rock salt BHf in Fm-3m by DFT-PBE => bulk modulus 173 GPa
GaSb, at 6 GPa by DFT-PBEsol => bulk modulus 79 GPa; vs measured: GaSb (zincblende, F-43m) at ambient pressure: bulk modulus 56.3 GPa
orthorhombic As2OSi2 in Cmc2_1 by DFT-PBEsol => bulk modulus 32 GPa
rhombohedral LiSbTe2 in R-3m by DFT (LDA) => bulk modulus 39 GPa
tetragonal GaN2Y in P-4m2, -3% biaxial strain in the (001) plane by DFT-PBEsol => bulk modulus 151 GPa
rhombohedral Cd2O6SnTi in R3 by DFT-PBE => bulk modulus 137 GPa
GeSiC2 in P-6m2 by PBE+D3(BJ) => bulk modulus 88 GPa
tetragonal Mo2PtW in P4/mmm by EAM (force field) => bulk modulus 148 GPa
tetragonal AsTa in I4_1md by PET-OMAD-S (machine-learned potential) => bulk modulus 179 GPa
tetragonal BaMg2Si2 in I4/mmm by PET-OMAD-S (machine-learned potential) => bulk modulus 48 GPa
Ir3Pt in Pm-3m by DFT-PBEsol => bulk modulus 362 GPa
rhombohedral BrKO3 in R3m by DFT-PBEsol => bulk modulus 21 GPa; vs measured: bulk modulus 18.8 GPa (powder, high-pressure X-ray diffraction)